Calculated properties

Ge3C2S2 in P3, no. 143 by AM05 -> density of electronic states g(E) within roughly 0.4 eV on either side of the Fermi level 0.172 states/eV per atom
NiAs-type palladium antimonide, biaxial ε∥ = +3%, (10-10) plane by MACE-MPA-0 (machine-learned potential) -> wavenumber of the lowest-lying optical phonon at the Brillouin zone centre (negative if imaginary) 65.23 1/cm
Ti2MoN3 in Immm, no. 71 by LAK -> calculated energy gap 0.00 eV
HfMoSe3Te in P3m1, no. 156 by r²SCAN+rVV10 -> unit-cell parameter a 3.511 Å, c lattice constant 13.44 Å, density 7.396 g/cc, avg. NN distance rNN 2.639 Å
TiSi2C2Sn in P3m1, no. 156 by rSCAN -> net spin moment 0.07 Bohr magnetons per atom
AlGa3N2AsP in Cm, no. 8 by DFT (r2SCAN) -> volume 15.6 Å³ per atom
LiGeTaO5 in C2/c, no. 15 by HSE06@PBE -> calculated energy gap 5.78 eV
ZrV2P12 in C2/c, no. 15 by DFT (PBE) -> net spin moment 0.00 Bohr magnetons per atom
CoFe in P-6m2, no. 187 by PET-OMat-S (machine-learned potential) -> volume 10.0 Å³ per atom; vs experiment: CoFe (Pm-3m): volume 11.66 Å³/atom (diffraction)
ScBi2FeO6 in R3, no. 146 by PBE0 -> calculated energy gap 4.11 eV
CdHg5S6 in Pm, no. 6, biaxial ε∥ = -2.25%, (001) plane by Stillinger-Weber (force field) -> strain energy per atom 9.591 meV/atom, direction-averaged in-plane stress σip (positive for tension) -2.773 GPa
Fe3Co2Ni in P4/mmm, no. 123, biaxial ε∥ = -1.5%, (001) plane by DFT (PBE) -> volume 11.4 Å³ per atom
quartz (silicon dioxide) in P3_221, no. 154 by DFT (PBEsol) -> CBM effective mass 0.50 m₀; vs experiment: SiO2 (amorphous): electron mass 0.5 m_e (film, tunnelling effective mass, thermally grown thin oxide, Fowler-Nordheim tunnelling)
TiHf2VO8 in Pmmm, no. 47 by DFT (r2SCAN) -> net spin moment 0.08 Bohr magnetons per atom
SnSi3O8 in Cmmm, +2.4% uniaxial strain along [100], other dimensions held by SCAN -> calculated smallest direct gap 4.031 eV
ordered Si0.5Ge0.5 in F-43m, no. 216, same cell size and shape as SiSn by DFT (PBEsol) -> bulk modulus K 19 GPa
In2Bi in P6/mmm, no. 191 by RPBE+SOC -> volume 31.7 Å³ per atom
Rb2TlCrF6 in Fm-3m, no. 225 by PBE+U -> largest on-site spin moment 2.920 μB
wurtzite zinc telluride in P6_3mc, no. 186 by DFT (PBEsol) -> density 5.724 g/cc, avg. NN distance rNN 2.628 Å, unit-cell parameter a 4.282 Å, c lattice constant 7.050 Å, mean bond length between the Te site and its 4 nearest neighbours 2.630 Å; vs experiment: a = 4.31, c = 7.09 Å (hexagonal high-temperature form, high-temperature form, above 430 C); ZnTe (F-43m): density 5.636 g/cm³ (300 K)
ScRh6C2S2 in Pm, no. 6, biaxial ε∥ = +2%, (100) plane by PW91 -> density of electronic states g(E) within roughly 0.4 eV on either side of the Fermi level 0.575 states/eV per atom
mercuric telluride (HgTe) in F-43m, no. 216, under 4 GPa by PBE+D3 -> volume 32.9 Å³ per atom; vs experiment: HgTe (F-43m) at ambient pressure: volume 33.50 Å³/atom (diffraction)
MgCr4Te8 in R-3m, no. 166 by hybrid DFT (HSE06) -> largest on-site spin moment 3.413 μB
cubic SZO in Pm-3m, no. 221 by r²SCAN0 -> calculated energy gap 6.10 eV
NdAlGe in I4_1md, no. 109, biaxial ε∥ = +2.4%, (001) plane by LAK -> volume 24.3 Å³ per atom
vacancy-ordered double perovskite rubidium hexachlorotellurate in Fm-3m, no. 225, biaxial ε∥ = -2.4%, (001) plane by AM05 -> orientationally averaged effective hole mass (harmonic average) 1.832 m₀, strain energy per atom 1.926 meV/atom, direction-averaged in-plane stress σip (positive for tension) -0.453 GPa
YAlN2 in P4/mmm, no. 123 by DFT-LDA (remark: without LO-TO splitting) -> highest optical phonon frequency at Γ 630 1/cm
InGa2N3 in Imm2, no. 44, under 1 GPa by PET-MAD-S 1.6 (machine-learned potential) -> bulk modulus K 174 GPa
WCrO6 in Pm, no. 6 by r²SCAN+rVV10 -> orientationally averaged effective hole mass (harmonic average) 3.098 m₀
lithium hexafluoromanganate(IV) (Li2MnF6) in P4_2/mnm, no. 136 by r²SCAN+rVV10 -> net spin moment 0.33 Bohr magnetons per atom
ordered GaSe0.625S0.375 in P3m1, no. 156, biaxial ε∥ = -1.5%, (0001) plane by HSE06@PBE -> calculated smallest direct gap 2.009 eV
CdZnS2 in P3m1, +1.5% biaxial strain in the (11-20) plane by DFT-LDA -> volume 21.9 Å³ per atom
VP2O7 in P2_1, no. 4 by SevenNet-0 (machine-learned potential) -> volume 13.3 Å³ per atom; vs experiment: volume 12.38 Å³/atom (diffraction)